DFT results

MoNb (Pm-3m, no. 221) by LDA → volume 16.0 Å³/atom
ZnO (P63mc) by PBEsol → volume 11.9 Å³/atom
ZrSSe (P-3m1, no. 164) by rev-vdW-DF2 → volume 23.8 Å³/atom
Cu3V2Sb4 (P63/mmc), -1.5% uniaxial strain along [1-100] by SevenNet-0 (machine-learned potential) → volume 18.8 Å³/atom
Ti2CN (P4/mmm, no. 123) by PET-OMat-S (machine-learned potential) → volume 9.9 Å³/atom
Co (Im-3m, no. 229) by MACE-MPA-0 (machine-learned potential) → volume 11.1 Å³/atom; vs measured: Co (Fm-3m): volume 11.17 Å³/atom (diffraction)
LaAlRu (Imma), +0.75% biaxial strain in the (001) plane by PET-MAD-S 1.6 (machine-learned potential) → volume 20.4 Å³/atom
Ge6C5 (C2/m, no. 12) by PBEsol → volume 11.6 Å³/atom
Al2Li3Pd3 (Pmm2, no. 25) by PBE → volume 14.4 Å³/atom
ZnSnTe2 (Pmn2_1, no. 31) by rev-vdW-DF2 → volume 32.9 Å³/atom
hcp Ag by SCC-DFTB (tight binding) → volume 19.3 Å³/atom; vs measured: volume 17.81 Å³/atom (diffraction)
ZnSnO2 (R-3m, no. 166) by LDA → volume 14.4 Å³/atom
SnPtS2Se2 (Pm), at 8 GPa by PBE+D3(BJ) → volume 18.7 Å³/atom
Ti2NbHfO8 (Pmmm, no. 47), under biaxial strain of -1% in the (001) plane by r²SCAN → volume 11.1 Å³/atom
Sc4O3S3 (P2/m, no. 10) by PBE → volume 16.0 Å³/atom
Ag2CO3 (C2/m, no. 12), at 2.5 GPa by r²SCAN → volume 12.2 Å³/atom; vs measured: Ag2CO3 (P21/m) at ambient pressure: volume 12.57 Å³/atom (diffraction)
ordered In0.75Ga0.25P0.5As0.5 (Cm, no. 8), under biaxial strain of -1.6% in the (010) plane by PBE → volume 25.9 Å³/atom
GeO2 (Fm-3m, no. 225), at 6 GPa by PW91 → volume 9.1 Å³/atom; vs measured: GeO2 (P42/mnm) at ambient pressure: volume 9.26 Å³/atom (diffraction)
brookite TiO2, -1.5% [010] uniaxial strain by PBE → volume 11.0 Å³/atom; vs measured: unstrained TiO2 (Pbca): volume 10.72 Å³/atom (diffraction)
Zn6HgO7 (C2/m, no. 12) by LDA → volume 9.9 Å³/atom
chalcopyrite MgSiN2 (I-42d) by SevenNet-0+D3(BJ) (machine-learned potential) → volume 10.5 Å³/atom
rocksalt TiN by PBE → volume 9.7 Å³/atom; vs measured: volume 9.49 Å³/atom (diffraction)
Ni2FeMn (P4/mmm, no. 123), under biaxial strain of -2% in the (001) plane by RPBE → volume 11.6 Å³/atom
Sn2FeNbO6 (P4/mmm) by PBEsol → volume 12.0 Å³/atom
VTiHf2N4 (P4mm, no. 99), -3.6% [100] uniaxial strain by PET-OMat-S (machine-learned potential) → volume 10.5 Å³/atom
In4S3Se3 (P2/m), -3% biaxial strain in the (001) plane by r²SCAN+D3(BJ) → volume 23.4 Å³/atom
zincblende BN, at 4.5 GPa by LDA → volume 5.7 Å³/atom; vs measured: BN (F-43m) at ambient pressure: volume 5.91 Å³/atom (diffraction)
CuGdSrO4 (I4mm, no. 107) by MACE-MPA-0 (machine-learned potential) → volume 12.8 Å³/atom
BiFeO3 (Pm-3m) by PBEsol → volume 11.1 Å³/atom; vs measured: BiFeO3 (R3c): volume 12.36 Å³/atom (296 K, diffraction)
Zr2HfSiN4 (Pmm2, no. 25) by SevenNet-l3i5 (machine-learned potential) → volume 11.3 Å³/atom
PbGe3 (P-6m2, no. 187) by RPBE → volume 29.6 Å³/atom
Ca4CSeI2 (C2/m, no. 12) by MACE-MPA-0 (machine-learned potential) → volume 27.9 Å³/atom